- HfZrGe2O8 (P2, #3): MACE-MPA-0 (machine-learned potential) bulk modulus K 175 GPa
- CuScSe2 (I-42d, #122): PET-OMat-S (machine-learned potential) bulk modulus K 58 GPa
- NbZrTi2Si8 (Amm2, #38): PET-MAD-S 1.6 (machine-learned potential) bulk modulus K 132 GPa
- PbRu3O8 (Cmmm, #65): SevenNet-0 (machine-learned potential) bulk modulus K 182 GPa
- AgCuI2 (P3m1, #156): SevenNet-l3i5+D3(BJ) (machine-learned potential) bulk modulus K 36 GPa
- ScGa3Al2N6 (Cm): PET-OMat-S (machine-learned potential) bulk modulus K 167 GPa
- PbZnTe2 (P63mc): rVV10 bulk modulus K 32 GPa
- Sn3PtS8 (R-3m, #166): DFT (PBE) bulk modulus K 40 GPa
- CdHgZn2Te4 (P3m1): PET-OMAD-S (machine-learned potential) bulk modulus K 44 GPa
- cubic Ti2C: PET-OMat-S (machine-learned potential) bulk modulus K 137 GPa
- layered hexagonal AlN (P6_3/mmc, #194), at 10 gigapascals: LAK bulk modulus K 265 GPa; vs experimental value: AlN (wurtzite, P63mc) at ambient pressure: bulk modulus 210 GPa (derived from measured elastic constants)
- B4PAs2Sb (Pmm2, #25): GFN1-xTB (tight binding) bulk modulus K 150 GPa
- Cu3Au-type TaIr3: r2SCAN meta-GGA bulk modulus K 352 GPa
- Tl2ZnCl4 (P2_1, #4): PET-OMat-S (machine-learned potential) bulk modulus K 8 GPa
- 2H-MoS2 (P6_3/mmc, #194), at 1 gigapascals: GFN1-xTB (tight binding) (remark: doubtful: it relaxed to a cell whose proportions differ from the given one's by over 8%) bulk modulus K 59 GPa; vs experimental value: MoS2 (P63/mmc) at ambient pressure: bulk modulus 53.4 GPa (powder, energy-dispersive synchrotron XRD in a diamond anvil cell)
- VGeSi (F222, #22): PET-OMat-S (machine-learned potential) bulk modulus K 154 GPa
- hexagonal BaTiO3: DFT (PBEsol) bulk modulus K 155 GPa; vs experimental value: BaTiO3 (P4mm): bulk modulus 174 GPa
- face-centered cubic Pt: EAM (force field) bulk modulus K 281 GPa; vs experimental value: bulk modulus 278.3 GPa (300 K)
- Ni2AuBi (Fm-3m, #225): MACE-MPA-0 (machine-learned potential) bulk modulus K 108 GPa
- AlBNAs (P-6m2, #187): PET-MAD-S 1.6+D3(BJ) (machine-learned potential) bulk modulus K 78 GPa
- ZrTiO4 (R-3m, #166): MACE-MPA-0 (machine-learned potential) bulk modulus K 237 GPa; vs experimental value: ZrTiO4 (columbite-type (alpha-PbO2), disordered cations, Pbcn): bulk modulus 144 GPa (ceramic, 300 K, high-pressure x-ray diffraction)
- Co2Cu3 (R-3m, #166): MACE-MPA-0 (machine-learned potential) bulk modulus K 157 GPa
- NaLiTa2O6 (R3, #146): DFT (PBEsol) bulk modulus K 121 GPa
- AsP (Cmc21): DFT-LDA bulk modulus K 46 GPa